Calculated properties

Ga (Cmce), at 8 GPa | GGA-PBE | V/N: 18.0 Å3/atom; vs observed: Ga (Cmce) at ambient pressure: volume = 19.47 Å³/atom (diffraction)
ScGaB₂N₄ (Amm2) | PET-MAD-S 1.6 (machine-learned potential) | V/N: 9.0 Å3/atom
CdGeBi₂ (P4̄m2) | GGA-PBEsol | V/N: 27.2 Å3/atom
ScInAlN₃ (I4mm), +1.5% biaxial strain in the (001) plane | PET-OMat-S (machine-learned potential) | V/N: 11.4 Å3/atom
MnS (P6₃/mmc), -3.6% uniaxial strain along [0001] | GGA-PBE | V/N: 15.8 Å3/atom; vs observed: unstrained MnS (F-43m): volume = 21.95 Å³/atom (diffraction)
α-Ge | GFN1-xTB (tight binding) | V/N: 24.4 Å3/atom; vs observed: volume = 22.63 Å³/atom (diffraction)
Ti₅C₂N₃ (C2/m) | GFN1-xTB (tight binding) | V/N: 9.5 Å3/atom
NaLaZr2O6 (Fm-3m) | MACE-MPA-0+D3(BJ) (machine-learned potential) | V/N: 14.1 Å3/atom
PtNiAuZn (F-43m) | PET-OMat-S (machine-learned potential) | V/N: 14.4 Å3/atom
NbMoS₃Se (P3m1), at 1.5 GPa | rev-vdW-DF2 | V/N: 19.0 Å3/atom
BaMg₂Bi₂ (P3̄m1), +1.2% uniaxial strain along [0001] | LDA | V/N: 32.7 Å3/atom; vs observed: unstrained BaMg2Bi2 (P-3m1): volume = 33.63 Å³/atom (diffraction)
B2 TiAl (Pm-3m) | GGA-PBEsol | V/N: 15.7 Å3/atom
NbCrAlC (P6̄m2), +0.8% biaxial strain in the (11-20) plane | optB88-vdW | V/N: 13.2 Å3/atom
BaSi (Cmcm), at 1 GPa | GGA-PBE | V/N: 31.0 Å3/atom; vs observed: BaSi (Cmcm) at ambient pressure: volume = 30.97 Å³/atom (diffraction)
In2GaAlO6 (P-6m2), -1% biaxial strain in the (0001) plane | r²SCAN | V/N: 11.1 Å3/atom
Ba2TiSnO6 (P4mm) | GGA-PBE | V/N: 14.1 Å3/atom
HgSnSe₃ (P3m1) | PBE+D3(BJ) | V/N: 25.2 Å3/atom
BaPbHfZrO₆ (Pmmm), +1% uniaxial strain along [010] | MACE-MPA-0+D3(BJ) (machine-learned potential) | V/N: 14.7 Å3/atom
V2W3C2N3 (Pm), +1.5% biaxial strain in the (001) plane | LDA | V/N: 9.6 Å3/atom
CdHgZnTe₃ (P3m1) | PBE+D3(BJ) | V/N: 33.1 Å3/atom
Ga₄Al₃Sb₇ (R3m) | LDA | V/N: 28.0 Å3/atom
NiCoIn (P6₃/mmc) | GGA-PBEsol | V/N: 13.5 Å3/atom
SrIn₂Ag (P4/mmm) | GGA-PBEsol | V/N: 24.7 Å3/atom
thortveitite-type Ca2As2O7 (C2/m) | GGA-PBE | V/N: 15.1 Å3/atom
Ta₃Ru₂Rh₂Co₅ (Pmm2) | GGA-PBE | V/N: 13.3 Å3/atom
ordered Sc₀.₇₅Al₀.₂₅N (I4/mmm), -0.5% biaxial strain in the (001) plane | GGA-PBEsol | V/N: 10.5 Å3/atom
NbMoS₄ (P3̄m1), -0.8% biaxial strain in the (0001) plane | GFN1-xTB (tight binding) (remark: doubtful: it relaxed to a cell whose proportions differ from the given one's by over 8%) | V/N: 16.7 Å3/atom
Na₃PSe₃ (P2₁3) | PET-OMAD-S (machine-learned potential) | V/N: 24.3 Å3/atom
ordered Cs₀.₇₅Rb₀.₂₅F (Cmmm), -1.5% uniaxial strain along [100] | PET-MAD-S 1.6 (machine-learned potential) | V/N: 25.9 Å3/atom
ordered W₀.₅Mo₀.₅O₃ (P4/mmm), at 6 GPa | r²SCAN | V/N: 13.3 Å3/atom
MoVS3Se (P3m1), +0.75% uniaxial strain along [1-100] | PBE+D3(BJ) | V/N: 17.6 Å3/atom
InOCl (Fddd) | r²SCAN+D3(BJ)-ATM | V/N: 15.9 Å3/atom